DFT results

r²SCAN run on Zr2TlN MAX phase finished: calculated band gap = 0.00 eV
revPBE0 run on PS3F (Pc), (100) in-plane biaxial strain of +3.6% finished: calculated band gap = 4.15 eV
HSE06 run on Sr2HgAsSb (Cmc21), +0.5% biaxial strain in the (001) plane finished: calculated band gap = 0.46 eV
optPBE-vdW run on LiAgCu4Ga2S8 (Amm2) finished: calculated band gap = 0.00 eV
LDA run on body-centered cubic Li finished: calculated band gap = 0.00 eV [lab value: band gap = 0 eV (bcc, a metal, no gap)]
r²SCAN+rVV10 run on In3GaAs3Bi (P4/mmm) finished: calculated band gap = 0.00 eV
HSE06 run on ZnInAsSe (R3m), (0001) in-plane biaxial strain of +4.5% finished: calculated band gap = 0.89 eV
HSE06 run on Ga2Te5 (I4/m) finished: calculated band gap = 1.62 eV [lab value: Ga2Te5 (I4/m): smallest direct gap = 1.36 eV (film, optical absorption corrected for scattering)]